Simulation summary

Within HSE06 hybrid DFT, a sheet of MnS2 [R-3m] (4 layers) (remark: doubtful) is found to have a computed band gap of 0.4 eV. When bulk MnS2 (Pa-3) is measured, the band gap is 2.0 eV (approximate value quoted from Zhou et al.).
The (100) face of GaAl4As2Sb3 [I-4m2, #119] (thickness t = 4.2 Å) was studied in HISS, where its computed band gap equals 2.0 eV.
Within HSE06 hybrid DFT, the (001) surface of BaMg2Au [Cmcm] (4.2 Å film) is found to have a computed band gap of 0.0 eV.
The (10-11) surface of Ag4Sn2Se5 [R-3m] (3.6 Å film) was studied in HISS, where its computed band gap equals 0.0 eV.